We ran r²SCAN on niobium triselenide (P2₁/m, monoclinic) and found that its enthalpy of formation is -0.8 eV atom⁻¹.
When CsCl-type TmAu (Pm-3m) is calculated with BEEF-vdW, with its ensemble's spread, the enthalpy of formation is -0.9 eV atom⁻¹.
We ran r²SCAN0 on RbY(TeO₃)₂ (Pnma, orthorhombic) and found that its enthalpy of formation is -2.0 eV atom⁻¹.
We ran r²SCAN+D4 on NdIr₂ (Fd3̄m, cubic) and found that its enthalpy of formation is -0.8 eV atom⁻¹. Measurements on it find a formation enthalpy of -203 kJ/mol (give or take 0.016, by direct synthesis calorimetry).
We ran LDA on CsSbSe2 (P21/c) and found that its enthalpy of formation is -0.7 eV atom⁻¹.
We ran B3LYP on YNiGe3 (Cmmm) and found that its enthalpy of formation is -0.5 eV atom⁻¹.
We ran HSE06 on vacancy-ordered double perovskite rubidium hexabromotellurate (Fm3̄m, cubic) and found that its enthalpy of formation is -1.1 eV atom⁻¹.
When defect chalcopyrite ZnGa2S4 (I-4) is calculated with revPBE, the enthalpy of formation is -0.7 eV atom⁻¹.
We ran r²SCAN, corrected for spin-orbit coupling on Ta3N5 (Cmcm) and found that its enthalpy of formation is -1.3 eV atom⁻¹. In experiments on it, the formation enthalpy is -849.8 kJ/mol (powder, high-temperature oxide melt drop solution calorimetry).
When NaAl11O17 (P63/mmc) is calculated with LDA, the enthalpy of formation is -3.3 eV atom⁻¹.
We ran revTPSS on potassium hexaboride (Pm3̄m, cubic) and found that its enthalpy of formation is 0.0 eV atom⁻¹.
We ran AM05 on B2 ScAl (Pm3̄m, cubic) and found that its enthalpy of formation is -0.5 eV atom⁻¹.
When orthorhombic ruthenium sesquisilicide is calculated with r²SCANh, the enthalpy of formation is -0.7 eV atom⁻¹.
We ran BEEF-vdW, with its ensemble's spread on Hg2SO4 (P2/c) and found that its enthalpy of formation is -0.9 eV atom⁻¹. When Hg2SO4 (P2/c) is measured, the formation enthalpy is -743.09 kJ/mol (298 K).
We ran PBE on PtHg₂ (P4/mmm, tetragonal) and found that its enthalpy of formation is -0.1 eV atom⁻¹. Experimentally, PtHg2 (P4/mmm) has a formation enthalpy of -44.4 kJ/mol, or -0.1534 eV/atom (quoted).
When Hf₅Sn₃ (P6₃/mcm, hexagonal) is calculated with vdW-DF2, the enthalpy of formation is -0.1 eV atom⁻¹.
We ran vdW-DF2 on Tl3PS4 (Pnma) and found that its enthalpy of formation is -0.5 eV atom⁻¹.
When ilmenite cobalt titanate is calculated with optB88-vdW, the enthalpy of formation is -2.4 eV atom⁻¹. In the lab, it shows a formation enthalpy of -291.5 kcal/mol, or -2.528 eV/atom (298 K).
When Cu₃CdTi₄O₁₂ (Im3̄, cubic) is calculated with r²SCANh, the enthalpy of formation is -2.4 eV atom⁻¹.
We ran SCAN on beryllium silicate (R3̄, rhombohedral) and found that its enthalpy of formation is -3.0 eV atom⁻¹. In experiments on it, the formation enthalpy is -2149.3 kJ/mol (phenacite, 298 K).
We ran LDA on ZrIrSn (P6̄2c, hexagonal) and found that its enthalpy of formation is -0.8 eV atom⁻¹.
We ran rVV10 on tetragonal cerium dicarbide (I4/mmm, tetragonal) and found that its enthalpy of formation is -0.2 eV atom⁻¹. When CeC2 (I4/mmm) is measured, the formation enthalpy is -0.335 eV/atom (tetragonal, 298 K).
When Ba5Nb4O15 (P-3m1) is calculated with HSE06, the enthalpy of formation is -3.0 eV atom⁻¹.
When half-Heusler TiPtSn is calculated with HSE06, the enthalpy of formation is -1.0 eV atom⁻¹.